Simulation summary

## Mn5O12Si3 garnet
PET-OMat, Reuss's bound at 300 K, on a structure that the potential relaxed and DFT didn't results
K0: 134 GPa
observed: bulk modulus 151.6 GPa (garnet (blythite), isothermal, high-pressure X-ray diffraction)

## rhenium tetraboride [P63/mmc]
BEEF-vdW results
K0: 307 GPa

## hübnerite (manganese tungstate)
r2SCANh results
K0: 143 GPa
observed: bulk modulus 131 GPa (single crystal, high-pressure single-crystal diffraction of Macavei and Schulz)

## CrAs [Pnma]
PBEsol, Reuss's bound at 300 K, on the crystal relaxed again in that results
K0: 113 GPa